At the PET-OMat-S (machine-learned potential) level, MgZn3STe3 (R3m, no. 160) (remark: without LO-TO splitting) shows a top zone-centre optical mode of 305 cm^-1.
At the r2SCAN meta-GGA level, Cs8SeSTe2 (P2/m, no. 10) shows an electron effective mass of 0.34 m_0.
At the MACE-MPA-0 (machine-learned potential) level, W2Ir4CuNi (P4/nmm, no. 129) shows a Hill-averaged shear modulus G_H of 140.1 GPa, a VRH-averaged elastic modulus E of 366.6 GPa, a c11 of 461.2 GPa, a c12 of 262.3 GPa, a c13 of 248.2 GPa and a c33 of 429.4 GPa.
At the mBEEF level, TiTaRe3 (Fmm2, no. 42) (ε_biax = -1.2% in the (001) plane) shows a density of states within about 0.2 eV of the Fermi energy of 0.605 states/eV per atom.
According to HSE06+D3, C6H7N3OS (P21/c, no. 14) has an a-axis lattice constant of 11.56 angstrom, a b lattice parameter of 5.436 angstrom, a c of 12.23 angstrom, a ρ of 1.477 g/cc, a mean nearest-neighbour (NN) spacing of 1.145 angstrom and an angle β between the conventional lattice vectors a and c of 98.44 deg.
Measurements on MoSe2 (P63/mmc) at ambient pressure find a band gap of 1.1 eV (indirect). According to GW (G0W0 from PBEsol), MoSe2 (P-6m2, no. 187) (at 2 gigapascals) has a computed E_g of 1.12 eV.
At the PET-MAD-S 1.6 (machine-learned potential) level, CaGe2P2 (R-3m, no. 166) shows a volume per atom of 20.6 Å³/atom.
According to r2SCAN meta-GGA, Mn2Co4AlSn (R-3m, no. 166) (at the lattice parameters of Mn2Co4AlGe) has a density of states within about 0.2 eV of the Fermi energy of 0.393 states/eV per atom, a degree of spin polarisation around E_F of 58.21 %, a Hill-averaged shear modulus G_H of 129.2 GPa, a VRH-averaged elastic modulus E of 332.3 GPa, a c11 of 465.0 GPa and a c12 of 170.0 GPa.
According to r2SCAN meta-GGA, Nb4V2Mo3 (P-3m1, no. 164) (ε_biax = +2% in the (0001) plane) has a strain along the (0001) plane normal of -2.057 %.
At the r²SCANh level, LiGaSnSe4 (Aem2) shows a computed E_g of 1.92 eV.
At the r2SCAN meta-GGA level, PtPd2NiGe4 (Pm, no. 6) shows an a-axis lattice constant of 5.657 angstrom, a b lattice parameter of 3.593 angstrom, a c of 6.122 angstrom, a ρ of 10.10 g/cc, a mean nearest-neighbour (NN) spacing of 2.445 angstrom and an angle β between the conventional lattice vectors a and c of 90.16 deg.
Measurements on YTaO4 (phase not stated) find a density of 7.5 g/cm³ (Nb-activated phosphor). At the GGA-PBEsol level, YTaO4 (P21, no. 4) shows an a-axis lattice constant of 5.134 angstrom, a b lattice parameter of 5.180 angstrom, a c of 5.338 angstrom, a ρ of 7.880 g/cc, a mean nearest-neighbour (NN) spacing of 2.036 angstrom and an angle β between the conventional lattice vectors a and c of 97.61 deg.
According to GGA-PBEsol, Mn2AlB2 MAB phase (Cmmm, no. 65) (+1% strain applied along the [001] axis) has a magnetization M of 0.15 μB per atom.
At the SevenNet-l3i5 (machine-learned potential) level, Ba2IrCoCd4 (Amm2, no. 38) shows a volume per atom of 26.8 Å³/atom.
When S (orthorhombic, Fddd) is measured, the band gap is 2.6 eV. According to QSGW, S (C2/m, no. 12) has a computed E_g of 1.95 eV.
At the HSE06 hybrid DFT level, In2Ga3Al3As8 (P3m1, no. 156) (P3m1-type order, 0% pairs of dissimilar atoms) shows a computed direct band gap of 1.092 eV and an energy measured from that of the P3m1 ordering with an unlike-pair fraction of 20% of -1.101 meV/atom.
According to GGA-PBEsol, Sr2ScNbO6 (Fm-3m, no. 225) has a formation energy of -3.22 eV atom⁻¹.
According to GGA-PBEsol, CsRbLi2Br4 (Imm2, no. 44) (+1.2% shear, axes [100] and [010]) has an electron effective mass of 0.37 m_0.
According to revPBE0, BaScAuTe3 (Cmcm) (-2.4% biaxial strain in the (001) plane) has a computed E_g of 1.52 eV.
As measured, ZrNiSn (F-43m) has a band gap of 0.46 eV (activation of high-temperature resistivity). According to r²SCAN+D3(BJ), ZrNiSn (Cmcm, no. 63) has a computed E_g of 0.00 eV.
At the SevenNet-0+D3(BJ) (machine-learned potential) level, Ga2TeSe (P3m1) shows a lowest zone-center optical phonon frequency (negative if imaginary) of 10.36 cm^-1.
According to GGA-PBEsol, CaZrSeO6 (P312) (+1.6% biaxial strain in the (11-20) plane) has an electron effective mass of 0.55 m_0.
In experiments on unstrained CdO (Fm-3m), the volume is 12.94 Å³/atom (diffraction). At the GGA-PBEsol level, CdO (Fm-3m, no. 225) (+1.5% strain applied along the [001] axis) shows a volume per atom of 13.1 Å³/atom.
At the evGW0@PBEsol level, ZnY2SiN4 (I-42m) (on the lattice of ZnY2GeN4) shows a computed direct band gap of 2.536 eV.
According to SevenNet-l3i5 (machine-learned potential), SrCu2O3 (Cmmm, no. 65) (+2.4% shear, axes [001] and [010]) has a total energy per atom referenced to zero strain of 0.436 meV/atom and a τ of 0.427 GPa.
At the r²SCAN+rVV10 level, GePt2S4Se2 (P3m1, no. 156) shows an optical absorption threshold at 10 per micron of 1.465 eV, a R at 589 nm of 45.13 %, a refractive index n (λ = 589 nm) of 4.107, an extinction coefficient at 589 nm of 1.965, a refractive index n (λ = 193 nm) of 2.335 and an extinction coefficient at 193 nm of 1.914.
At the r²SCAN+D3(BJ) level, AsF4 (P1, no. 1) shows a computed E_g of 5.37 eV.
According to DFT-LDA, CaLa2HfO6 (P-6m2, no. 187) has a volume per atom of 15.4 Å³/atom.
According to r2SCAN meta-GGA, SrTlO6Br (P312, no. 149) has an electron effective mass of 0.48 m_0.
According to WC, RuNi3 (Pm-3m, no. 221) has a lowest zone-center optical phonon frequency (negative if imaginary) of 175.3 cm^-1.
At the DFT-LDA level, Ni3Ag2Cu2 (C2/m, no. 12) shows a magnetization M of 0.15 μB per atom.
According to HSE06+D3(BJ), C26H10N4O4 (P-1, no. 2) has a computed E_g of 0.68 eV.